Ga2Hg3I3InTe3 (P31m); optB86b-vdW; harmonic average of the effective mass of holes over crystal directions: 0.299 mₑ
Ca5Ir2O12Sr (P1); r²SCAN (remark: doubtful); harmonic average of the effective mass of holes over crystal directions: 3.406 mₑ
α-PbO2-type SnO2 (Pbcn); GGA-PBEsol (remark: doubtful); harmonic average of the effective mass of holes over crystal directions: 2.208 mₑ
NaSO2Br (P21/m); GGA-PBEsol; harmonic average of the effective mass of holes over crystal directions: 0.811 mₑ; arithmetic mean of the Voigt and Reuss shear moduli: 3.59 GPa; VRH Young's modulus: 9.81 GPa; Poisson's ratio (Voigt–Reuss–Hill average): 0.364; aggregate compressional wave velocity VP: 2.517 km/s
Pb6S2SeTe3 (Pmmm); r²SCAN (remark: doubtful); harmonic average of the effective mass of holes over crystal directions: 0.118 mₑ
HgSSe2Zn2 (Imm2); r²SCAN; harmonic average of the effective mass of holes over crystal directions: 0.223 mₑ
ZrHf2Se3S3 (Cm); r²SCAN; harmonic average of the effective mass of holes over crystal directions: 0.659 mₑ
ZnAs2 (Pna21); r²SCAN; harmonic average of the effective mass of holes over crystal directions: 0.470 mₑ; median ħω of optical transitions: 3.982 eV; vs experiment: ZnAs2 (P21/c): hole mass 0.89 m_e (analysis of exciton-polariton optical spectra)
CaO3Sn (Cmcm); r2SCAN+D3(BJ)-ATM (remark: doubtful); harmonic average of the effective mass of holes over crystal directions: 1.379 mₑ
CuInS3Sr (P2_1/m); r2SCAN+D3(BJ)-ATM (remark: doubtful); harmonic average of the effective mass of holes over crystal directions: 1.228 mₑ
BiTe2 (C2/m), freestanding sheet, 2 ML; PBEsol+D3(BJ); harmonic average of the effective mass of holes over crystal directions: 0.173 mₑ
CdHf2MgO10Ti2 (Cm); GGA-PBEsol (remark: doubtful); harmonic average of the effective mass of holes over crystal directions: 5.108 mₑ
Hf2Ni2GaSb (I-42d); r²SCAN; harmonic average of the effective mass of holes over crystal directions: 0.533 mₑ
Ga2SSi (I-42d); r²SCAN (remark: doubtful); harmonic average of the effective mass of holes over crystal directions: 0.606 mₑ
Hg2Mg4SSe5 (Cm); GGA-PBEsol; harmonic average of the effective mass of holes over crystal directions: 0.404 mₑ
Na2SSe (P6_3mc); HSE06; harmonic average of the effective mass of holes over crystal directions: 0.888 mₑ; ΔH_mix relative to NaSe (P63/mmc) and NaS (P63/mmc): 12.63 meV atom⁻¹